Calculated properties

[r²SCAN+rVV10] Bi7NbSb24S48 (Cm): formation enthalpy = -0.3 eV atom⁻¹
[r2SCAN meta-GGA] Ti8W2Ir (C2/m): formation enthalpy = -0.2 eV atom⁻¹
[r2SCAN meta-GGA] Zr3GaC (Cmcm): mass density = 6.62 g/cc, energy relative to competing phases = -27 meV atom⁻¹, cohesive energy = 6.28 eV atom⁻¹, electronic density of states at the Fermi level N(EF) = 0.63 per eV per atom
[r²SCAN+DMFT at 600 K] pyrochlore Lu2Ru2O7, double counting: following, kelvin: 600: spectral weight on magnetic ions normalised to the total at the poorer edge of the DMFT energy gap, assigned 0 if there is no gap or a broad band sets it = 0.00 %
[a search for surface states (r²SCAN+rVV10)] TlPrTe2 (R-3m) (remark: a narrow gap among heavy atoms, without spin-orbit coupling; 4f levels left out): theoretical intrusion of empty surface bands into the bulk gap = 0.00 eV, theoretical extent of occupied surface states into the band gap = 0.00 eV, theoretical energy range of the band gap covered by surface states = 0.00 eV
[r2SCAN meta-GGA] Ba2LaTaO6 (C2/m): mass density = 7.08 g/cc, energy relative to competing phases = -31 meV atom⁻¹, cohesive energy = 6.68 eV atom⁻¹
[r²SCAN+rVV10] NaSb4Te7 (P-3m1): V/N = 32 Å³/atom
[r²SCAN+rVV10] Na2Co(CO3)2 (R-3): magnetic moment = 0.0 μ_B/atom
[r2SCAN meta-GGA] alpha-Ga2O3: ion-clamped dielectric constant (r²SCAN) = 4.01; vs observed: electronic permittivity 3.69 (α, corundum)
[r2SCAN meta-GGA] Sc2CuSi (P21/m): V/N = 18 Å³/atom
[HSE06 hybrid DFT] beta-Si3N4: V/N = 10 Å³/atom; vs observed: volume 10.39 Å³/atom (200 K, diffraction)
[r2SCAN meta-GGA] Ni2Ta9S6 (P-62m), (10-10) surface, no spin: surface energy σ = 1.2 J/m^2
[r2SCAN meta-GGA] Zr2Ti3Ge4 (P21/c), (100) surface: work function Φ = 4.8 eV
[r²SCAN+rVV10] ZnXe7I8F56 (C2/m), (110) surface: surface energy σ = 0.2 J/m^2
[r2SCAN meta-GGA] Y2FeCrO6 (P21/c), (010) surface: surface energy σ = 1.6 J/m^2
[band alignment in G0W0 (on r²SCAN's bands)] ZnAlBS4 (I-4), (110) surface: IP (G0W0, most stable surface) = 8.07 eV, one-shot GW electron affinity at the most stable facet = 3.43 eV